Simulation summary

At the PW91 level, a sheet of InSe shows an ionization energy of 6.01 eV.

At the LAK level, rhombohedral SrBi2TiO6 in R32, rhombohedral shows a cell volume per atom of 16.9 Å³ per atom.

At the DFT-PBEsol level, rhombohedral ScIn3O6 in R3, rhombohedral ((0001) plane strained biaxially by +3%) shows a lattice parameter a of 5.628 Å, a c-axis length of 14.06 Å, a mass density of 6.268 g/cc, a mean distance to the closest neighbouring atom of 2.137 Å, a minimum distance from In to its nearest neighbors of 2.160 Å and a longest In bond length in the first coordination shell of 2.295 Å.

According to DFT-PBEsol, tetragonal Pt3Ni3Sn2 in P-4m2, tetragonal (remark: doubtful) has a density of states within about 0.2 eV of the Fermi energy of 0.396 states/eV per atom.

According to MACE-MPA-0 (machine-learned potential), orthorhombic SrCaZrMnO6 in Pmmm, orthorhombic has a lowest optical-branch frequency at the BZ center (negative for an imaginary mode) of -164.8 cm⁻¹.

At the rVV10 level, tetragonal Pb2CoHgO4 in P4/mmm, tetragonal shows a cell volume per atom of 17.1 Å³ per atom.

According to DFT-PBE, orthorhombic CoMnFeSn2 in Pbcm, orthorhombic has a formation energy per atom of 0.18 eV/atom.

At the DFT-PBEsol level, CaTa2Pb2 in P4/nmm shows a density of states within about 0.2 eV of the Fermi energy of 1.397 states/eV per atom.

According to r²SCAN+rVV10, hexagonal W5Mo2N7 in P-6m2, hexagonal (+4.5% shear deformation between [0001] and [11-20]) has a calculated bandgap energy of 0.00 eV.

At the DFT-r2SCAN level, rhombohedral Si2CSn in R3m, rhombohedral (under an applied pressure of 8 GPa) shows a density of states within about 0.2 eV of the Fermi energy of 0.227 states/eV per atom and an average band velocity magnitude at E_F of 11.24 10⁵ m/s.

According to SevenNet-l3i5 (machine-learned potential), orthorhombic BiVO4 in Cmmm, orthorhombic has a lowest optical-branch frequency at the BZ center (negative for an imaginary mode) of 80.65 cm⁻¹.

At the DFT-PBE level, tetragonal LuTiAl2O6 in P4/mmm, tetragonal shows a formation energy per atom of -2.67 eV/atom.

At the DFT-PBE level, GeSi3 in R3m (+1.5% biaxial strain in the (0001) plane) shows a lowest optical-branch frequency at the BZ center (negative for an imaginary mode) of 94.33 cm⁻¹.

According to DFT-PBE, tetragonal W3P in I-42m, tetragonal has a density of states within about 0.4 eV of the Fermi energy of 0.594 states/eV per atom.

According to DFT (LDA), monoclinic TiMoTe4 in C2/m, monoclinic (uniaxial [010] strain of +1%) has a density of states within about 0.4 eV of the Fermi energy of 0.724 states/eV per atom.

At the DFT-PBE level, rhombohedral BaSc2TiO6 in R32, rhombohedral shows a formation energy per atom of -3.04 eV/atom.

According to DFT-PBEsol, tetragonal Ni6SiS2 in I4mm, tetragonal (fixed Ni6SiSe2 cell) has a density of states within about 0.2 eV of the Fermi energy of 0.620 states/eV per atom.

According to PET-OMat-S (machine-learned potential), monoclinic ordered PtGe0.25Si0.75 in Pm, monoclinic has a cell volume per atom of 15.7 Å³ per atom.

According to rev-vdW-DF2, hexagonal VReS2Te2 in P-6m2, hexagonal (under an applied pressure of 1 GPa) has a lattice parameter a of 3.376 Å, a c-axis length of 12.65 Å, a mass density of 7.402 g/cc, a mean distance to the closest neighbouring atom of 2.540 Å and an average of the 6 shortest interatomic distances from the V site of 2.662 Å.

According to DFT-PBE, monoclinic Nb2Se3 in P21/m, monoclinic (uniaxial [100] strain of -2.4%) has a longest Se bond length in the first coordination shell of 2.920 Å and a ⟨ε_⊥⟩ of 0.609 %.

As measured, unstrained HgTe (F-43m) has a volume of 34.01 Å³/atom (diffraction). According to DFT-PBEsol, wurtzite HgTe ((11-20) plane strained biaxially by +0.75%) has a cell volume per atom of 35.9 Å³ per atom.

At the HSE06@PBE level, trigonal ordered Mg0.125Zn0.875S in P3m1, trigonal shows a calculated smallest direct gap of 3.321 eV.

At the DFT-PBEsol level, MnFePd6 in P4/mmm shows a cell volume per atom of 14.1 Å³ per atom.

At the DFT-PBE level, a 2D sheet of ordered W0.5Mo0.5O3 (in-plane strain: -0.75%, biaxial) (remark: doubtful) shows an electron work function of 7.90 eV.